First-principles data

## β-CuCNS [#186], rhodium-for-copper substitution (RhCu), 12.5% Rh substitution
DFT-r2SCAN results
remark: doubtful: a missing or small moment may come from starting with too little spin, or none
cell length a: 3.757 Å
unit-cell edge length c: 11.00 Å
average distance from the dopant site to its nearest neighbor: 2.050 Å
relative change in mean atomic volume: -0.870 %

## LaFI2 [P63/mmc]
rev-vdW-DF2 results
hole effective mass (harmonic mean over directions): 0.747 mₑ

## Au1 Cu1 Hf1 Ti1 (110) [#99], slab thickness = 4.6 Å
r2SCAN+SOC results
work function: 4.3 eV

## Na1 O6 Rb1 Ta2 [#123]
LAK results
calculated widest gap in the density of states around EF: 2.855 eV
calculated energy gap between occupied and unoccupied states: 2.855 eV

## Ba2 Fe1 La1 O6 [#225], neutral oxygen vacancy (VO), 30-atom supercell
r2SCAN+rVV10 results
remark: not the ground state
calculated widest gap in the density of states around EF: 1.100 eV
calculated energy gap between occupied and unoccupied states: 0.000 eV

## Ag1 Zn6 Zr2 [#191]
vdW-DF3-opt2 results
remark: doubtful: it includes the strain energy of another functional's geometry
ΔHf: -0.2 eV per atom

## Al3 As3 In1 Sb1 (010) [#8], slab thickness = 8.3 Å
DFT-r2SCAN results
E_vac − E_VBM: 5.4 eV

## Ag2 Pt3 (110) [#139], slab thickness = 5.9 Å
HISS results
work function: 5.0 eV

## Al1 Ga1 In1 P3 [#36]
DFT-PBEsol results
calculated energy band gap: 1.4 eV

## Mn1 Pb2 Zr6 [#189]
DFT-r2SCAN results
volume per atom: 22 Å³ per atom

## BiF3 [P-3c1]
DFT-r2SCAN results
volume per atom: 13 Å³ per atom
measured: BiF3 (Fm-3m): volume = 12.09 Å³/atom (295 K, diffraction)

## As1 Ga3 Sb2 [#25], neutral lithium interstitial (Li_i), 24-atom supercell
DFT-PBEsol results
calculated energy gap between occupied and unoccupied states: 0.000 eV

## In2 S1 Se3 Zn1 [#1], neutral sulfur vacancy (VS), 35 atoms per supercell, pure elements as reference
PET-OMat-S (machine-learned potential) results
formation energy E_f: 1.9 eV

## Ba2In2O5 (barium indium oxide) [#25], neutral oxygen vacancy (VO) (site 2 of 4), 36-atom supercell
DD-RSH-CAM results
calculated energy gap between occupied and unoccupied states: 1.378 eV

## Al2 Hf2 Ni3 Pd1 (11-20) [#156], slab thickness = 6.1 Å
DFT-PBEsol results
specific surface energy: 2.2 J/m2

## Au2 In1 [#139], palladium-for-gold substitution (PdAu), 1 out of 18
DFT-PBEsol results
substitutional energy: -0.5 eV

## Na2 P2 Th1 (10-11) [#164], slab thickness = 10.1 Å
SevenNet-0 (machine-learned potential) results
specific surface energy: 0.5 J/m2

## HfSn2S3Se3, Pb substituting for Sn (next to 4 S and 2 Se) in a sheet, 16.7% Pb
DFT-HSE06 results
calculated widest gap in the density of states around EF: 0.965 eV
calculated energy gap between occupied and unoccupied states: 0.965 eV

## B3 Ru2 [#194]
BEEF-vdW results
N(E) within ~0.4 eV of EF: 0.210 states/eV per atom

## Cr1 Mo1 Ta4 (110) [#123], slab thickness = 11.2 Å
DFT-HSE06 results
calculated energy band gap: 0.0 eV

## ordered In0.4Al0.6N [#5], zinc-for-aluminum substitution (ZnAl) (site 1 of 2), 1 out of 9
LC-ωPBE results
remark: doubtful
calculated widest gap in the density of states around EF: 5.335 eV

## CoNi4 [I4/m], (001) surface, 6.9 Å film
DFT (LDA) results
work function: 4.9 eV

## Sb1 Sc2 (101) [#129], slab thickness = 14.7 Å
DFT-PBEsol results
N(E) within ~0.2 eV of EF: 1.288 states/eV per atom

## Fe2 Ga1 Ti3 (110) [#123], slab thickness = 8.2 Å
PET-OMat-S (machine-learned potential) results
specific surface energy: 1.9 J/m2